formula  symmetry  system  method  remark  result  measured
lanthanum yttrium oxide  R3c  -  DFT-PBE  -  volume 16.0 Å³/atom  -
IrGaGe  F-43m  -  DFT-PBEsol  -  volume 17.0 Å³/atom  -
orthorhombic calcium chloride  Pnnm  -  r2SCAN+rVV10  -  volume 27.4 Å³/atom  volume = 28.09 Å³/atom (diffraction)
SrBiI  I4/mmm  anion: I  r2SCAN+rVV10  -  energy of hydrolysis to HI 0.64 eV per H₂O  -
tantalum oxide dichloride  C2/m  temperature: 300  r2SCAN+rVV10  -  lattice thermal conductivity along c at 300 K by the Boltzmann equation in r2SCAN 14.49 W/(m K)  -
SnMnCs$_2$Cl$_6$  P4/mbm  -  r2SCAN+rVV10  -  net moment 0.00 μB/atom  -
PtCa$_3$  Cmcm  -  DFT-r2SCAN  -  volume 30.7 Å³/atom  -
MoGaO$_4$  C2/m  -  r2SCAN+D4  -  volume 10.3 Å³/atom  -
TiO$_4$Se  P2$_1$/c  -  r2SCAN, on the structure from HSE06  -  electronic permittivity in r2SCAN 4.19  -
TiPN$_3$  Pc  -  DFT-r2SCAN  -  density 3.09 g/cm³; cohesive energy 5.45 eV/atom  -
LiAsP$_2$O$_7$  P$\bar{1}$  -  DFT-r2SCAN  -  electronic permittivity by r2SCAN 2.52  -
Be$_4$CrC$_3$  R$\bar{3}$m  -  DFT-r2SCAN  -  largest atomic moment 1.96 μB; magnetisation 0.00 T; size of the spin polarisation at Fermi level 0.0 %; lead of parallel spins over the best other order -37 meV per magnetic atom  -
SnCs$_2$As$_2$  Ibam  -  DFT-HSE06  -  calculated least direct gap 2.01 eV  -
Cu2IBr  I-42d  -  r2SCAN+rVV10  -  energy of formation -0.23 eV/atom  -
potassium niobium oxide  Pnma  -  DFT-r2SCAN  -  volume 13.0 Å³/atom  KNbO3 (P4mm): volume = 12.98 Å³/atom (diffraction)
Mo$_6$HoS$_8$  R$\bar{3}$  -  r2SCAN+rVV10, from the Fermi surface  -  mean plasma frequency 1.54 eV  -
AsPSe$_3$  P3  -  DFT-HSE06  -  calculated band gap 1.36 eV  -
CuNa$_5$O$_2$Te  P4/mmm  -  DFT-r2SCAN  -  net moment 0.00 μB/atom  -
double perovskite Ba2ScNbO6  Fm-3m  -  DFT-r2SCAN  -  electronic permittivity 4.76; lowest optical vibration at Γ 109 cm⁻¹; highest vibration at Γ, with the longitudinal shift 794 cm⁻¹; mean frequency of the polar vibrations 167 cm⁻¹  -
Ge$_2$TeSe  R3m  -  r2SCAN with independent particles and G0W0's gap, where absorption reaches 1 per μm  by direct transitions alone, 0.17 eV above the indirect gap  photon energy at which absorption reaches 1 per μm 0.95 eV  -
Rh$_2$Ru$_2$NdB$_4$  P$\bar{4}$  -  DFT-PBEsol  -  spin polarisation of the current, negative for the minority spin 0.0 %; ratio of the highest to the middle plasma frequency 2.8  -
SnK$_2$Se$_3$  Pnma  -  r2SCAN+rVV10  -  net moment 0.00 μB/atom  -
MoHfSc$_2$  Fm$\bar{3}$m  -  DFT-PBEsol  -  density 7.76 g/cm³; states at Fermi level 1.78 per eV per atom  -
BeVO$_6$P  P1  -  at 0 K, r2SCAN  -  largest clamped Pockels coefficient r 8.27 pm/V; clamped n³r in the best direction 46.2 pm/V; largest clamped n³r over the permittivity along the field 7.44 pm/V  -
GaAlW2O8  Cm  -  DFT-r2SCAN  -  energy of formation -2.44 eV/atom  -
PbCs$_2$GeI$_6$  R$\bar{3}$  -  r2SCAN+rVV10  -  energy of formation -1.03 eV/atom  -
BiAlCl6  P21/c  -  r2SCAN+rVV10  -  highest vibration at Γ, without the longitudinal shift 533 cm⁻¹; strongest Raman line between 120 and 400 cm⁻¹ 331 cm⁻¹; scattering efficiency of the strongest Raman line between 120 and 400 cm⁻¹ 234.7 10⁻⁹ per cm and steradian; scattering efficiency of all the Raman lines between 120 and 400 cm⁻¹, longitudinal ones aside 510.8 10⁻⁹ per cm and steradian; share of the strongest Raman line between 120 and 400 cm⁻¹ in the spectrum's area 27 %  -
TaLi$_2$N$_2$  P$\bar{3}$m1  -  r2SCAN+rVV10, from the optical spectrum  -  plasma energy of the free electrons 5.14 eV  -
Al$_{19}$Y$_{20}$B$_{18}$  P321  -  DFT-r2SCAN  -  energy of formation -0.53 eV/atom  -
ScYS$_2$  Fd$\bar{3}$m  -  linear response in r2SCAN  -  electron-phonon coupling λ in r2SCAN 0.75  -
LiGe$_2$N$_3$  Cmc2$_1$  -  DFT-r2SCAN  -  density 4.88 g/cm³; energy above competing phases 69 meV/atom; cohesive energy 4.33 eV/atom  -
Na2Ti(BO3)2  R-3  -  r2SCAN, averaged at 300 K  -  mean hole mass 6.70 mₑ  -